1. Au3CuTa4Zr4 [I4mm]: HSE cell volume per atom 18.8 A^3/atom
2. LiI [P63mc]: r2SCANh calculated E_g^dir 5.635 eV; vs lab value: LiI (P63mc): optical gap 6.12 eV (film, exciton spectrum)
3. NiRuTaW [Pmmm]: HSE E_f -0.08 eV atom⁻¹
4. Al4Co [I4/mmm], [110]–[001] shear strain: +1.12%: LDA calculated band gap 0.00 eV
5. SnGaKS4 [I-4], +0.75% equibiaxial strain in (001): PET-MAD-S 1.6 (machine-learned potential) ΔE vs. the undeformed cell 0.427 meV/atom, average in-plane stress (σ_xx + σ_yy)/2 (tensile > 0) 0.321 GPa
6. CuNiSr2 [R3m]: MACE-MPA-0 (machine-learned potential) C44 7.77 GPa, ν_H 0.286, polycrystalline longitudinal sound velocity 3.277 km/s, shear sound speed (polycrystalline) 1.792 km/s, Debye temperature (elastic) 190.2 K
7. Pt5PdCo2 [I4/mmm], +1.2% axial strain in the [001] direction: r²SCAN magnetization M 0.77 μB/atom
8. B8 AlP: GFN1-xTB (tight binding) lowest q = 0 optical phonon frequency ν_opt (minus sign if imaginary) 148.7 cm^-1
9. AgRbC2 [P4/mmm]: r²SCAN lowest q = 0 optical phonon frequency ν_opt (minus sign if imaginary) 42.64 cm^-1, mean high-frequency relative permittivity 3.161, n_∞ (orientational average) 1.778, extraordinary minus ordinary refractive index 0.449
10. NbTa2C2 [R-3m]: r²SCAN cell volume per atom 12.8 A^3/atom
11. Au4Sn3 [I4/mmm]: GGA-PBEsol cell volume per atom 21.0 A^3/atom
12. TiO2 [Ibam]: r2SCAN-L (remark: doubtful: it relaxed to a cell whose proportions differ from the given one's by over 8%) calculated E_g^dir 3.570 eV; vs lab value: TiO2 (anatase, I41/amd): smallest direct gap 3.5 eV
13. MgCdTe2 [P-4m2], +1.2% biaxial strain in the (001) plane: r²SCAN strain along the (001) plane normal -1.651 %
14. WMoGeSi3 [Cm]: HSE calculated band gap 0.00 eV
15. inverse perovskite SnSr3O: PET-OMAD-S (machine-learned potential) (remark: without LO-TO splitting) highest phonon wavenumber at q = 0 (without LO–TO splitting) 243 cm^-1
16. Sn2TeSe4S2 [C2]: MS0 (remark: doubtful: it includes the strain energy of another functional's geometry) ΔE_mix vs. P-31m Sn2TeS6 and P-31m Sn2TeSe6 3.607 meV/atom
17. ZrTiCl5F [I4mm]: SOGGA (remark: not the ground state; doubtful: it includes the strain energy of another functional's geometry) ΔE_mix vs. Fm-3m ZrTiF6 and Fm-3m ZrTiCl6 26.86 meV/atom
18. PtZr2H2 [I4/mmm]: LDA (remark: doubtful: it includes the strain energy of another functional's geometry) E_f -0.82 eV atom⁻¹
19. Cs4Au2BiSb [Amm2]: r2SCAN50 calculated band gap 3.49 eV
20. Li3AsSe3S [Cm]: rev-vdW-DF2 E_f -0.75 eV atom⁻¹
21. Sn3Co2Mn [Cmmm], +2% equibiaxial strain in (100): GGA-PBEsol lowest q = 0 optical phonon frequency ν_opt (minus sign if imaginary) 86.65 cm^-1
22. Sr4GeS5 [I4], at 4 GPa: HSE (remark: without LO-TO splitting) highest phonon wavenumber at q = 0 (without LO–TO splitting) 270 cm^-1
23. FeCo2AlC [P4/mmm], -1% biaxial strain in the (100) plane: HSE (remark: doubtful: the reference from which the result counts may be unsound) lowest q = 0 optical phonon frequency ν_opt (minus sign if imaginary) 20.56 cm^-1
24. VCuAu2 [I-4m2]: HSE (remark: not the ground state; doubtful: the cell isn't fully relaxed) cell volume per atom 15.9 A^3/atom